compound & symmetry & system & functional & remark & result & lab value \\
\hline
monoclinic GeN$_4$Si$_2$ & P2$_1$/m, no. 11 & - & PBE & - & V/N 11 Å^3/atom & - \\
tetragonal C$_2$TaZr & P4/mmm, no. 123 & neutral antisite tantalum on the zirconium sublattice, 32-atom supercell, elemental reference states & LAK & doubtful: it includes the strain energy of another functional's geometry & ΔE$_f$ 0.3 eV & - \\
orthorhombic Al$_2$Cd (100) surface & Immm, no. 71 & d$_{slab}$ = 4.3 Å & PBEsol & - & work function φ 4.3 eV & - \\
alpha-germanium monoselenide & - & 2D sheet, number of layers: 2 & PBE & - & ionization potential 4.5 eV & GeSe (orthorhombic (GeS-type, Pnma)): ionisation energy 5.47 eV (photoemission) \\
hexagonal AlC$_2$InTi$_4$ & P-6m2, no. 187 & neutral vacant titanium site (site 2 of 2), 32-atom simulation cell & RPBE & - & density of states within about 0.4 eV of the Fermi energy 0.524 states/eV per atom & - \\
trigonal NbS$_4$Sb & P3m1, no. 156 & zirconium atom occupying a niobium lattice site, 1 in every 4 substituted & PBE+D3(BJ) & - & substitutional energy -1.7 eV & - \\
YSc3InN5 & R3m & Si substituting for N (site 4 of 5), 1 in 15 & PBEsol & - & substitutional energy 5.9 eV & - \\
InGaSeTe & R3m & - & LDA & - & V/N 29 Å^3/atom & - \\
orthorhombic N$_2$SSc$_3$ & Immm, no. 71 & - & PBE & - & density of states within about 0.4 eV of the Fermi energy 0.239 states/eV per atom; direction-averaged Drude plasma frequency 4.660 eV; direction-averaged resistivity scaling figure of merit (ρ$_{0λ}$) 15.32 10⁻¹⁶ Ω m²; alloy formation enthalpy from the Fm-3m parent compounds ScS and ScN 108.9 meV atom⁻¹ & - \\
GePbCSn & P3m1 & (11-20) surface, 6.1 Å film & LDA & doubtful: it includes the strain energy of another functional's geometry & γ$_{surf}$ 0.1 J m⁻² & - \\
Hf2ZrMoC4 & C2/m & - & PET-OMat-S (machine-learned potential) & - & arithmetic mean of the Voigt and Reuss shear moduli 177.0 GPa; Hill-averaged Young's modulus 429.8 GPa; Poisson's ratio (Voigt–Reuss–Hill average) 0.214; longitudinal wave velocity of the polycrystalline aggregate 6.892 km s⁻¹; transverse wave speed c$_T$ in a polycrystalline solid 4.156 km s⁻¹; θ$_D$^el 597.7 K & - \\
orthorhombic HfN$_3$Zr$_2$ (001) surface & Immm, no. 71 & d$_{slab}$ = 9.6 Å & vdW-DF-cx & - & calculated E$_g$ 0.0 eV & - \\
NiSi (nickel monosilicide) & - & (100)-cut slab, ~8 Å thick, outermost Si replaced by Al & PBE & - & work function φ 4.2 eV & - \\
CdCl$_2$ (cadmium(II) chloride) & - & antimony atom occupying a cadmium lattice site in a sheet, with 8.33% antimony & PBEsol & - & calculated largest gap near E$_F$ 3.101 eV; calculated energy of the lowest unoccupied state relative to the highest occupied state 0.502 eV & - \\
FePd & R-3m & (11-20) surface, 8.0 Å film & LDA & - & density of states within about 0.2 eV of the Fermi energy 0.847 states/eV per atom; spin polarisation near the Fermi level -69.89 %; largest single-site spin moment (m$_{max}$) 3.055 μB & - \\
chalcopyrite silver thiogallate & I-42d, no. 122 & neutral interstitial silver, 32-atom supercell, elemental reference states & SevenNet-0 (machine-learned potential) & - & ΔE$_f$ 1.2 eV & - \\
tetragonal Pb$_4$S$_4$SeSn (100) surface & I4mm, no. 107 & d$_{slab}$ = 6.4 Å & PBE & - & γ$_{surf}$ 0.4 J m⁻² & - \\
HfSnS4 & Imma & (110) surface, 7.7 Å film & PET-OMAD-S (machine-learned potential) & - & γ$_{surf}$ 0.5 J m⁻² & - \\
HfTiSi4 & F222 & - & PBEsol & - & density of states within about 0.4 eV of the Fermi energy 0.336 states/eV per atom & - \\
monoclinic Be$_2$MgO$_5$Zn$_2$ & Cm, no. 8 & - & MACE-MPA-0+D3(BJ) (machine-learned potential) & - & transverse wave speed c$_T$ in a polycrystalline solid 3.788 km s⁻¹; θ$_D$^el 592.0 K & - \\
cubic BaCd$_3$O$_4$ & Pm-3m, no. 221 & - & PBE & doubtful: the cell and its end members may not have kept one structure & alloy formation enthalpy from the Fm-3m parent compounds BaO and CdO 170.4 meV atom⁻¹ & - \\
HfZrO$_4$ (HZO) & - & (010)-cut slab, film thickness ~10 Å, plane indexed on the ordered lattice, Se replacing the outermost O atoms & LDA & - & ionization potential 6.6 eV & - \\
monoclinic Ga$_3$InTe$_8$Zn$_2$ & C2, no. 5 & - & HSEsol & doubtful: it includes the strain energy of another functional's geometry & alloy formation enthalpy from the I-4 parent compounds ZnIn$_2$Te$_4$ and ZnGa$_2$Te$_4$ 4.414 meV atom⁻¹ & - \\
rhombohedral SSeSn$_2$ & R-3m, no. 166 & neutral vacant sulfur site, 32-atom supercell, elemental reference states & PBE & doubtful: it includes the strain energy of another functional's geometry & ΔE$_f$ 1.9 eV & - \\
diamond-cubic germanium & - & - & PBE & doubtful & Γ-point frequency of the computational cell's topmost phonon branch 250.5 1/cm & - \\
tetragonal LiNPb & P4$_2$/mmc, no. 131 & - & vdW-DF-C09 & - & V/N 17 Å^3/atom & - \\
perovskite sodium magnesium fluoride & Pnma, no. 62 & - & PBEsol & - & lattice parameter a 5.508 angstrom; unit-cell parameter b 7.676 angstrom; unit-cell parameter c 5.365 angstrom; mass per unit volume 3.054 g/cm³; mean NN distance 2.050 angstrom; minimum nearest-neighbour distance 1.987 angstrom & a = 5.481, b = 7.633, c = 5.329 Å (4 K, diffraction, on the paper's own axes), density 3.058 g/cm³ (neighborite, X-ray density) \\
tetragonal LaNbO$_8$Si$_2$ & I-4m2, no. 119 & - & PBEsol & - & elastic stiffness c33 434.1 GPa; elastic stiffness c44 53.17 GPa; Poisson's ratio (Voigt–Reuss–Hill average) 0.337; longitudinal wave velocity of the polycrystalline aggregate 7.470 km s⁻¹; transverse wave speed c$_T$ in a polycrystalline solid 3.700 km s⁻¹; θ$_D$^el 543.0 K & - \\
orthorhombic ZrTiO$_4$ (zirconium titanate) & Pmn2$_1$, no. 31 & (100) surface plane, d$_{slab}$ = 5.8 Å & SevenNet-l3i5 (machine-learned potential) & - & γ$_{surf}$ 0.3 J m⁻² & - \\
CsCl-type cobalt aluminide (110) surface & - & d$_{slab}$ = 22.2 Å & WC & doubtful: it includes the strain energy of another functional's geometry & γ$_{surf}$ 2.4 J m⁻² & - \\
L12 Pt$_3$Ti (111) surface & Pm-3m, no. 221 & d$_{slab}$ = 13.5 Å & PBEsol & - & γ$_{surf}$ 2.0 J m⁻² & - \\
α-cristobalite silicon dioxide & P4$_1$2$_1$2, no. 92 & - & PBEsol & - & ε$_s$ 4 & static permittivity 3.81 (cristobalite, ceramic, microwave frequency) \\